Zr₅TiN₆ (space group C2/m), spin polarisation off by r2SCAN => energy of formation -1.9 eV per atom
IrPSe (space group P213) by HSE06 => net moment 0.0 μB per atom
IrZnGa₂ (space group P4₂/mnm) by r2SCAN => bulk modulus 130 GPa
SmAcBe₂O₅ (space group P2₁/c) by r2SCAN (remark: 4f levels left out) => theoretical band gap 5.0 eV
HfSi₂O₆ (space group C2) by HSE06 => theoretical least direct gap 7.13 eV, theoretical band gap with spin-orbit coupling 6.88 eV
Li₂WN₂ (space group P6₃/mmc), temperature: 300 by HSE06 => lattice thermal conductivity along c at 300 K by the Boltzmann equation in HSE06 13.79 W/(m K)
Cu₁₀Si₃ (space group P4̄3m) by r2SCAN => volume 12 Å³ per atom
CuTaVO₆ (space group P2₁/c), temperature: 300 by r2SCAN (remark: without scattering by spins) => lattice thermal conductivity in its best direction at 300 K by the Boltzmann equation in r2SCAN 6.40 W/(m K), mean lattice thermal conductivity with one isotope of each element at 300 K by the Boltzmann equation in r2SCAN 4.36 W/(m K), lattice thermal conductivity along a at 300 K by the Boltzmann equation in r2SCAN 6.31 W/(m K), lattice thermal conductivity along b at 300 K by the Boltzmann equation in r2SCAN 2.96 W/(m K), lattice thermal conductivity along c at 300 K by the Boltzmann equation in r2SCAN 3.76 W/(m K)
FeTi₂NbO₈ (space group Amm2) by r2SCAN+U, with PBEsol+U's ε∞ => highest vibration at Γ, with the longitudinal shift 828 cm⁻¹, static birefringence 5.57
La₃YN₄ (space group I4̄3m) by HSE06 => theoretical least direct gap 0.86 eV
Ga₂Al₆P₆S₃ (space group Cmc2₁) by r2SCANh => theoretical band gap 3.1 eV
gamma-sulphur (space group P2/c) by HSE06+D3 => volume 25 Å³ per atom [lab value: volume 26.34 Å³/atom (diffraction)]
MgTi₂N₃ (space group P3̄m1), spin-orbit: if heavy by r2SCAN => phonon-limited resistivity at 300 K along the best direction in r2SCAN, with any correction for spin-orbit coupling 52.93 μΩ cm, ratio of the highest to the lowest resistivity by direction in r2SCAN, with any correction for spin-orbit coupling 3.91, phonon-limited resistivity at 77 K by Ziman's formula in r2SCAN, with any correction for spin-orbit coupling 6.66 μΩ cm, rise of the phonon-limited resistivity with temperature at 300 K 0.418 % per K, Drude lifetime of the electrons at 300 K in r2SCAN, with any correction for spin-orbit coupling 4.3 fs, plasma energy in r2SCAN, with any correction for spin-orbit coupling 4.02 eV
Si₇Se₁₂S₂ (space group I4̄2d) by HSE06 => energy of formation -0.5 eV per atom
Sr3Mg2CdZn3Sb6 (space group P3m1) by r2SCAN => shear modulus 23 GPa, Young's modulus 58 GPa
La₂(SeO₃)₂(SeO₄) (space group C2/c) by r2SCAN => energy of formation -1.9 eV per atom
lanthanum metaborate (space group R3) by r2SCAN => energy of formation -3.0 eV per atom
CrB-type strontium monogermanide by r2SCAN+rVV10 => net moment 0.0 μB per atom
Na₂ZnSnS₄ (space group Pc), spin polarisation off by r2SCAN+rVV10 => volume 24 Å³ per atom
ZrNb₂ (space group P4/nmm) by r2SCAN+D4 => volume 20 Å³ per atom
ZnGa4ON4 (space group R3m) by a fit to the RPA's screening (on r2SCAN's bands) => inverse range of the screening 1.41 Å⁻¹
ReRuB4 (space group P-6m2), (10-11) surface by r2SCAN => surface energy 3.3 J/m²
NaBa₄Sc₂B₈O₁₈ICl₂ (space group P4₂nm) by r2SCAN => density 3.89 g/cm³, energy above competing phases 32 meV/atom, cohesive energy 6.30 eV/atom
Li₃Ag₅Si₄P₈ (space group P2) by DD-r2SCANH with spin-orbit coupling => excess of the least direct gap over the band gap by DD-r2SCANH 0.00 eV
inverse Heusler Fe2CoSi (space group F-43m) by r2SCAN => shear modulus 111 GPa, Young's modulus 285 GPa
NaLi₂Ga₉Sn₃P₁₂ (space group P3m1) by r2SCAN+rVV10 => bulk modulus 62 GPa
TlCu₃In₆SiTe₁₃ (space group P1) by r2SCAN+rVV10 => Young's modulus 35 GPa
Cs8AlO4 (space group I-42m), wavelength: 555, thickness: 200 by r2SCAN => least plasma energy over polarisations 1.25 eV, ratio of the second-greatest to the greatest of the three principal plasma energies 0.55, width of the clear window above the lowest plasmon 3.61 eV, reflectance at 555 nm 2 %, plasmonic quality −ε1/ε2 at 555 nm 0.00, lightness L* 13
LaTh₂H₆ (space group I4/mmm), spin-orbit: if heavy by the bands' velocities (r2SCAN, with PBEsol's spin-orbit correction) => plasma energy in r2SCAN 3.25 eV
Cs₂GeH₃ (space group P3m1) by r2SCAN, for the best-conducting or the mean polarisation => energy of the lowest plasmon for the best-conducting or the mean polarisation 1.46 eV
Rh₂Ir (space group Pnma) by HSE06 => energy of formation 0.0 eV per atom
Li₄ON₂ (space group Imm2) by r2SCAN => bulk modulus 62 GPa